First-principles data

PET-OMAD-S (machine-learned potential) predicts that InGa3Al3N7 [Cm] has a bulk elastic modulus of 178 GPa.

MACE-MPA-0 (machine-learned potential) gives cubic ordered Sr0.5Ca0.5HfO3 [Fm-3m] a bulk elastic modulus of 167 GPa.

EAM (force field) predicts that orthorhombic CoPd3Fe2 [Amm2] has a bulk elastic modulus of 167 GPa.

PET-OMAD-S (machine-learned potential) predicts that monoclinic ordered Cd0.75Zn0.25Se [Pm] has a bulk elastic modulus of 53 GPa.

MACE-MPA-0 (machine-learned potential) gives cubic Ba2TaTiO6 [Fm-3m] a bulk elastic modulus of 153 GPa.

DFT-PBEsol gives cubic dicalcium iron hexahydride (Ca2FeH6) [Fm-3m] a bulk elastic modulus of 63 GPa.

DFT-PBEsol predicts that monoclinic ordered Sn0.25Ge0.25Si0.5O2 [C2] has a bulk elastic modulus of 14 GPa.

optB88-vdW gives cubic ordered Si0.5Sn0.5 [Fm-3m] a bulk elastic modulus of 55 GPa.

PET-OMat-S (machine-learned potential) predicts that monoclinic CoNi3Ge2Si2 [Pm] has a bulk elastic modulus of 157 GPa.

MACE-MPA-0 (machine-learned potential) gives lonsdaleite (C) [P63/mmc] a bulk elastic modulus of 413 GPa. Measurements on C (diamond, Fd-3m) find a bulk modulus of 446 GPa.

PET-OMat-S (machine-learned potential) predicts that tetragonal CoPdGeSi [P4mm] has a bulk elastic modulus of 156 GPa.

PET-MAD-S 1.6 (machine-learned potential) gives monoclinic Ga6N5P [Cm] a bulk elastic modulus of 160 GPa.

DFT (r2SCAN) predicts that CoGaAl [F-43m] has a bulk elastic modulus of 131 GPa.

GFN1-xTB (tight binding) predicts that orthorhombic ordered Sn0.5Si1.5GeC [Cmm2] has a bulk elastic modulus of 121 GPa.

GFN1-xTB (tight binding) predicts that Sn2Ge5C [P3m1] has a bulk elastic modulus of 74 GPa.

MACE-MPA-0 (machine-learned potential) gives cubic Ta4Co7Ge6 [Im-3m] a bulk elastic modulus of 200 GPa.

PET-OMat-S (machine-learned potential) predicts that hexagonal LaFe3Si2 [P6/mmm] (remark: not the ground state) has a bulk elastic modulus of 118 GPa.

optB88-vdW predicts that tetragonal HfTaC2 [P4/mmm] has a bulk elastic modulus of 281 GPa.

MACE-MPA-0 (machine-learned potential) gives Bi2GaInSe6 [P-6m2] a bulk elastic modulus of 48 GPa.

DFT-PBEsol predicts that NiBe3 [Pm-3m] has a bulk elastic modulus of 160 GPa.

MACE-MPA-0 (machine-learned potential) gives HgZn3Te4 [Cm] a bulk elastic modulus of 43 GPa.

PBE+D3(BJ) gives hexagonal GaBNAs [P-6m2] a bulk elastic modulus of 73 GPa.

PET-OMat-S (machine-learned potential) predicts that tetragonal PtNiCu6 [P4/mmm] has a bulk elastic modulus of 164 GPa.

MACE-MPA-0 (machine-learned potential) predicts that rhombohedral Ti2Co3Ag [R-3m] has a bulk elastic modulus of 153 GPa.

SevenNet-0 (machine-learned potential) predicts that trigonal CuNiAl3 [P3m1] has a bulk elastic modulus of 127 GPa.

PBE+D3 predicts that rhombohedral diphosphorus triselenide (P2Se3) [R-3m] has a bulk elastic modulus of 38 GPa.

PBE+D3(BJ) predicts that trigonal ordered GaTe0.25Se0.5S0.25 [P3m1] has a bulk elastic modulus of 31 GPa.

DFT (LDA) gives AuIn2 [Fm-3m] a bulk elastic modulus of 79 GPa.

PET-OMat-S (machine-learned potential) predicts that monoclinic Ta3Ru3P2 [Pm] (remark: doubtful: it relaxed to a cell whose proportions differ from the given one's by over 8%) has a bulk elastic modulus of 205 GPa.

GFN1-xTB (tight binding) gives rhombohedral ordered Ge0.9Sn0.1 [R3m] a bulk elastic modulus of 67 GPa.

MACE-MPA-0 (machine-learned potential) predicts that PbCaZr2O6 [Cmmm] has a bulk elastic modulus of 150 GPa.

DFT-PBE gives FeN [Fm-3m] (remark: not the ground state; doubtful) a bulk elastic modulus of 81 GPa. Measurements on FeN (P63/mmc) find a bulk modulus of 185 GPa (single crystal, single-crystal synchrotron XRD in a diamond anvil cell).